Simulation summary

PET-OMat-S (machine-learned potential) run on Sn5GeSi4 in Imm2, No. 44 finished: volume = 28 Å³/atom
LDA run on D022 niobium trialuminide finished: density of states within about 0.2 eV of the Fermi level = 0.131 states/eV per atom
PBE run on FeCo2Ni in P4mm, No. 99 finished: net moment = 1.6 μB/atom
PBEsol run on NbP in I41md, -1% biaxial strain in the (001) plane finished: lattice constant a = 3.286 Å, lattice constant c = 11.40 Å, density = 6.683 g/cm³, mean distance to the nearest neighbour = 2.510 Å, shortest distance from P to its first shell of neighbours = 2.510 Å, longest distance from P to its first shell of neighbours = 2.512 Å; vs experimental value: unstrained NbP (tetragonal, I41md): density 6.5 g/cm³ (298 K); unstrained NbP (β, I41md): a = 3.34, c = 11.408 Å
SevenNet-l3i5 (machine-learned potential) run on ScGa2AlN4 in Pm, +1% uniaxial strain along [010] finished: energy relative to the unstrained cell = 0.815 meV/atom, uniaxial stress, positive in tension = 2.139 GPa
MACE-MPA-0 (machine-learned potential) run on CdIn2O4 in Imma, +0.75% biaxial strain in the (001) plane finished: volume = 14 Å³/atom; vs experimental value: unstrained CdIn2O4 (Fd-3m): volume 13.75 Å³/atom (diffraction)
PBEsol+D3(BJ) run on Rb3Au3Sb2 in R-3m, -2.25% uniaxial strain along [0001] (remark: doubtful) finished: hole mass (harmonic mean over directions) = 0.343 m_e
PET-OMat-S (machine-learned potential) run on RhPt3Al6 in P3m1, No. 156 finished: lowest optical phonon at the zone centre (negative if imaginary) = 66.79 cm⁻¹
r2SCAN run on HfZrN in Pm, No. 6, (001) plane strained biaxially by -0.75% finished: density of states within about 0.4 eV of the Fermi level = 0.418 states/eV per atom, energy relative to the unstrained cell = 0.673 meV/atom, mean in-plane stress, positive in tension = -2.529 GPa
HSE06 run on YTeI, sheet finished: calculated band gap = 2.7 eV
PET-OMat-S (machine-learned potential) run on LiLaBi2 in P4/nmm, No. 129, under uniaxial strain of +0.75% in the [110] direction finished: volume = 29 Å³/atom
SevenNet-0 (machine-learned potential) run on tin diselenide, nanosheet, biaxially strained in plane by +2% finished: energy relative to the unstrained cell = 5.669 meV/atom, mean in-plane stress, positive in tension = 1.002 N/m
HSE06 run on PtAsF, nanosheet, in-plane uniaxial ε = +0.75%, ⊥ shortest lattice translation (remark: doubtful) finished: electron affinity = 4.1 eV
PET-OMat-S (machine-learned potential) run on vanadium nitride in P63mc, No. 186 finished: energy relative to the WC type structure = 377.8 meV/atom
AM05 run on SrAg2ZrSe4 in Cmm2 finished: energy of formation = -1.0 eV/atom
PBEsol run on aluminum chloride, nanosheet finished: electron affinity = 2.4 eV
PBEsol run on Mg2GeSiO6 in Cc, No. 9, (010) plane strained biaxially by -1.2% finished: longest distance from Mg to its first shell of neighbours = 2.347 Å, strain normal to the (010) plane = 1.028 %
PBE+U run on Ag2CrO2F in C2/m, No. 12 finished: energy of formation = -1.5 eV/atom
PBE run on platinum finished: density of states within about 0.2 eV of the Fermi level = 1.788 states/eV per atom, mean Fermi velocity = 4.332 10⁵ m/s, shear modulus (Hill average) = 63.37 GPa, Young's modulus (Hill average) = 175.4 GPa, elastic constant C11 = 316.0 GPa, elastic constant C12 = 219.6 GPa; vs experimental value: shear modulus 61 GPa (polycrystal, 291 K, pure, cast), Young's modulus 173 GPa (293 K, 99.9% Pt), C11 347 GPa (cubic, single crystal, 298 K), C12 251 GPa (cubic, single crystal, 298 K)
MACE-MPA-0 (machine-learned potential) run on Pt3In5Al in P3m1, -1.5% uniaxial strain along [0001] finished: energy relative to the unstrained cell = 1.267 meV/atom, uniaxial stress, positive in tension = -1.249 GPa
r²SCAN+D3(BJ) run on anatase (titanium dioxide) finished: calculated smallest direct gap = 2.877 eV; vs experimental value: smallest direct gap 3.5 eV (anatase)
RPBE run on Sr2TiSnO6 in P4mm, No. 99, (001) plane strained biaxially by +2.25% (remark: doubtful) finished: hole mass (harmonic mean over directions) = 1.125 m_e
PBE run on Ta2Ru2CN3 in C2/m, No. 12 finished: volume = 11 Å³/atom
PET-OMat-S (machine-learned potential) run on InBPAs in Ima2, No. 46 finished: bulk modulus = 83 GPa
r2SCAN run on PtPdSi2 in Pmc21, No. 26, (010) plane strained biaxially by +1.2% finished: volume = 15 Å³/atom
PBE run on rock-salt tin telluride finished: density = 6.204 g/cm³, mean distance to the nearest neighbour = 3.206 Å, lattice constant a = 6.413 Å, mean distance from the Sn site to its 6 nearest neighbours = 3.206 Å; vs experimental value: density 6.45 g/cm³ (cubic), a = 6.309 Å (X-ray powder diffraction)
MACE-MPA-0 (machine-learned potential) run on CaMgAsI in Pmm2, No. 25 finished: lowest optical phonon at the zone centre (negative if imaginary) = 32.55 cm⁻¹
PBE+D3(BJ) run on PdTeSe in P3m1, No. 156, (0001) plane strained biaxially by +3% (remark: doubtful) finished: mean Fermi velocity = 5.650 10⁵ m/s
r²SCAN+rVV10 run on MnFe2Co4Ni5 in Pmmm finished: density of states within about 0.4 eV of the Fermi level = 0.678 states/eV per atom, spin polarisation near the Fermi level = -52.33 %, largest spin moment on one atom = 3.198 μB
AM05 run on Rb12IClBr10 in C2/m finished: calculated band gap = 3.9 eV
PET-OMAD-S+D3(BJ) (machine-learned potential) run on CaMg7Sn4 in P-43m, No. 215 finished: volume = 25 Å³/atom
SCAN run on Pt6TiSi2 in P-6, No. 174 (remark: doubtful: it includes the strain energy of another functional's geometry) finished: energy of formation = -0.7 eV/atom